According to hybrid DFT (HSE06), Mg2Sc2Ni (I4/mmm) (+2% biaxial strain in the (001) plane) has a lowest zone-centre optic mode frequency (negative when imaginary) of 102.2 cm^-1.
According to GLLB-SC, chalcopyrite AgGaTe₂ (under biaxial strain of -1.5% in the (110) plane) has a calculated VBM–CBM gap of 0.90 eV. In the lab, unstrained AgGaTe2 (chalcopyrite, I-42d) shows a band gap of 1.35 eV.
At the DFT (r2SCAN) level, SrZrN₂ (P4/nmm) (remark: without LO-TO splitting) shows a highest optical phonon frequency at Γ of 741 cm^-1.
According to DFT (r2SCAN), KRb2Cu3AsP (R3m) has a hole effective mass (harmonic mean over directions) of 1.169 mₑ, a maximum zone-centre vibrational frequency of the computational cell of 359.3 cm^-1 and a mixing energy relative to KRb₂Cu₃P₂ and KRb₂Cu₃As₂ in the R3̄m structure of -0.371 meV/atom.
According to hybrid DFT (HSE06), Ba2CuSi (R3m) has an electronic density of states near the Fermi level (within about 0.2 eV) of 0.469 states/eV per atom and an average vF of 3.785 10⁵ m/s.
At the r2SCAN+D3(BJ) level, TeSePtS₆ (Cm) shows an E_f of -0.07 eV atom⁻¹.
At the DFT (PBEsol) level, Zr₂Sn (I4/mcm) shows an E_f of -0.51 eV atom⁻¹.
According to MACE-MPA-0 (machine-learned potential), BaLaMnO₄ (I4mm) has a B0 of 86 GPa.
At the hybrid DFT (HSE06) level, RbNaZnO₂ (C2/c) (cell parameters taken from KNaZnO₂) (remark: without LO-TO splitting) shows a highest optical phonon frequency at Γ of 539 cm^-1.
According to hybrid DFT (HSE06), LaCoSn₅ (P4/mmm) has a calculated VBM–CBM gap of 0.00 eV.
According to DFT (PBEsol), Ni2AgCuIn2 (P3m1) has a volume per atom of 14.8 Å³ per atom.
At the BKS (force field) level, β-cristobalite SiO₂ (I4̄2d) (under biaxial strain of +0.8% in the (001) plane) (remark: doubtful) shows a volume per atom of 17.0 Å³ per atom. When unstrained SiO2 (P3221) is measured, the volume is 12.54 Å³/atom (diffraction).
According to DD-RSH-CAM, RbKLi2Se2 (P4mm) (+1.5% biaxial strain in the (110) plane) has a calculated VBM–CBM gap of 4.25 eV.
At the DFT (r2SCAN) level, C40 CrSi₂ (P6₂22) (at a pressure of 10 GPa) shows a lattice parameter along the a axis of 4.304 Å, a c-axis lattice parameter of 6.236 Å, a D_calc of 5.386 g/cm³, a mean nearest-neighbor separation of 2.421 Å, a smallest first-neighbour distance of silicon of 2.420 Å and a maximum first-shell bond length around silicon of 2.488 Å. Measurements on CrSi2 (C40, P6222) at ambient pressure find a = 4.42, c = 6.35 Å and a density of 4910 kg/m³.
According to hybrid DFT (HSE06), LaGaOSe₂ (Aem2) has a calculated Eg (direct) of 2.081 eV and a hole effective mass (harmonic mean over directions) of 0.530 mₑ.
According to PET-OMat-S (machine-learned potential), Cu₂O (Pn3̄m) (-3% [110] uniaxial strain) has an elastic strain energy of -0.867 meV/atom and a tension-positive uniaxial stress of 0.485 GPa.
At the rVV10 level, 3R-TaS₂ (under biaxial strain of -2% in the (0001) plane) shows a volume per atom of 19.3 Å³ per atom. As measured, unstrained TaS2 (Fmm2) has a volume of 35.06 Å³/atom (diffraction).
At the PET-OMat-S+D3(BJ) (machine-learned potential) level, In₂Ga₂TeSeS₂ (Cm) shows a B0 of 29 GPa.
At the r2SCAN+SOC level, Au2ZnSnS3Se (P1) (remark: doubtful: it includes the strain energy of another functional's geometry) shows an E_f of -0.35 eV atom⁻¹.
According to hybrid DFT (HSE06), K₃RbBeAs₂ (R3m) (cell parameters taken from K₃RbBeP₂) has a calculated Eg (direct) of 1.810 eV.
At the DFT (r2SCAN) level, Al₃PTe₂ (I4/mmm) (remark: doubtful: this method may have relaxed the cell to another structure than the given one) shows an E_f of -0.25 eV atom⁻¹.
At the hybrid DFT (HSE06) level, CaAg3Ga2 (Cmmm) shows a volume per atom of 20.0 Å³ per atom.
According to DFT-LDA, Na₂HgCl₄ (Cmmm) has a CBM effective mass of 0.43 mₑ.
At the hybrid DFT (HSE06) level, SrGaB2O6 (R-3) (+0.5% biaxial strain in the (0001) plane) shows an electronic density of states near the Fermi level (within about 0.2 eV) of 0.575 states/eV per atom, an elastic strain energy of 0.437 meV/atom and a mean in-plane stress σ∥ (positive = tensile) of 1.054 GPa.